Computed values

With r2SCAN, we obtain for Lu3Ni7B2 [P63/mmc] a formation energy of -0.5 eV per atom.
With r2SCAN+U+rVV10, we obtain for Cs3Na3MnCl8 [R-3m] a formation energy of -2.0 eV per atom.
Calculations on La$_{6}$Fe [#62] with r2SCAN yield a formation energy of 0.1 eV per atom.
Calculations on Tl2Ac2PaS6 [C2/m] with r2SCAN+rVV10 yield a formation energy of -1.7 eV per atom.
With r2SCAN, we obtain for Ni$_{5}$PtAl$_{6}$ [#65] a formation energy of -0.7 eV per atom.
With r2SCAN+U, we obtain for orthoferrite TbFeO$_{3}$ a formation energy of -2.9 eV per atom. In the lab, TbFeO3 (Pnma) shows a formation enthalpy of -1372 kJ/mol (298.15 K, solid-state electrochemical cells and DSC).
Calculations on Mg$_{2}$Ni$_{2}$RhO$_{6}$ [#12] with r2SCAN+U yield a formation energy of -1.8 eV per atom.
With r2SCAN+rVV10, we obtain for C$_{16}$H$_{16}$Cl$_{2}$N$_{2}$O$_{3}$ [#2] a formation energy of -0.2 eV per atom.
With r2SCAN, we obtain for La$_{2}$PtSn [#38] a formation energy of -1.0 eV per atom.
Calculations on NaYHgCl$_{6}$ [#163] with r2SCAN+rVV10 yield a formation energy of -1.9 eV per atom.
Calculations on La2Fe9Al [Cmmm] with r2SCAN yield a formation energy of 0.1 eV per atom.
Calculations on Rb2Y2TeS3 [P3m1] with r2SCAN+rVV10 yield a formation energy of -2.0 eV per atom.
Calculations on In$_{3}$Ga$_{2}$F$_{9}$ [#167] with r2SCAN yield a formation energy of -2.4 eV per atom.
With r2SCAN, we obtain for Sc$_{4}$CoNi$_{2}$Pt [#166] a formation energy of -0.7 eV per atom.
Calculations on AgCl$_{3}$ [#166] with r2SCAN+rVV10 yield a formation energy of -0.4 eV per atom.
Calculations on La$_{4}$PdIn [#216] with r2SCAN yield a formation energy of -0.5 eV per atom.
With r2SCAN+rVV10, we obtain for C$_{12}$H$_{18}$ [#148] a formation energy of -0.1 eV per atom.
With r2SCAN+U, we obtain for Pu2Br3Cl [C2/m] a formation energy of -2.0 eV per atom.
With r2SCAN, we obtain for Ca2Ag3F8 [C2/m] a formation energy of -2.5 eV per atom.
Calculations on Pd$_{3}$VS$_{4}$ [#215] with r2SCAN yield a formation energy of -0.6 eV per atom.
With r2SCAN+U, we obtain for Na$_{2}$NiCoF$_{8}$ [#65] a formation energy of -2.4 eV per atom.
Calculations on PdCuSb$_{4}$ [#14] with r2SCAN yield a formation energy of -0.1 eV per atom.
Calculations on CmPoBr [P4/nmm] with r2SCAN+rVV10 yield a formation energy of -1.6 eV per atom.
With r2SCAN+rVV10, we obtain for Sr6In2NF [Fm-3m] a formation energy of -1.1 eV per atom.
With r2SCAN, we obtain for RbKGa$_{2}$Pb$_{2}$ [#99] a formation energy of -0.2 eV per atom.
Calculations on La5Ir6In11 [Cmmm] with r2SCAN yield a formation energy of -0.7 eV per atom.
Calculations on InPuSnCl$_{6}$ [#102] with r2SCAN+U yield a formation energy of -1.6 eV per atom.
With r2SCAN, we obtain for Ti3IrGa2 [P4/mmm] a formation energy of -0.6 eV per atom.
Calculations on CoCr$_{2}$Se$_{4}$ [#227] with r2SCAN yield a formation energy of -0.7 eV per atom.
Calculations on Hf$_{3}$Cu$_{4}$Si$_{2}$ [#189] with r2SCAN yield a formation energy of -0.5 eV per atom.
Calculations on triiron nitride [#20] with r2SCAN yield a formation energy of 0.0 eV per atom.
Calculations on Ag3Au2Zn2 [Immm] with r2SCAN yield a formation energy of -0.1 eV per atom.